Calculated properties

RbBSe3 (P21/c), (010) surface, 12.3 Å film | HSE06@PBE | electron affinity (EA) 1.75 eV
diamond cubic Si (Fd-3m), (111) surface, 9.4 Å film, hydrogen-capped | PBE | electron affinity (EA) 3.69 eV
InAlN2 (P3m1), Cd substituting for In (site 3 of 3), 11.1% Cd | PBEsol (remark: doubtful) | total spin moment per cell 0.247 Bohr magnetons | highest spin magnetic moment among all atomic sites 0.033 Bohr magnetons
Sb2Se3 (Pnma), sheet, 1 layer | PBE+D3(BJ) | valence band maximum below the vacuum level 5.16 eV [measured: Sb2Se3 (orthorhombic, Pbnm setting, Pnma): ionisation energy = 5.13 eV ((100) face, XPS valence band edge and secondary electron cut-off)]
NbSi2 (P3212), neutral Nb vacancy, 27-atom cell, Nb-rich | RPBE (remark: doubtful: it includes the strain energy of another functional's geometry) | formation energy 3.76 eV
CsKPtC2 (P3m1) | PBEsol (remark: doubtful) | ε$_{∞}$ (isotropic average) 7.338
orthorhombic CCrS (#31), neutral chromium vacancy, cell size N$_{atoms}$ = 24 | r2SCAN | D(E) averaged from about 0.4 eV below to about 0.4 eV above E$_{F}$ 0.429 states/eV per atom | degree of spin polarisation around E$_{F}$ 40.56 % | total spin moment per cell 11.13 Bohr magnetons | highest spin magnetic moment among all atomic sites 2.026 Bohr magnetons
alpha-ZrSi (Pnma), (100) surface, 6.9 Å film | MACE-MPA-0 (machine-learned potential) | surface formation energy 2.21 J m-2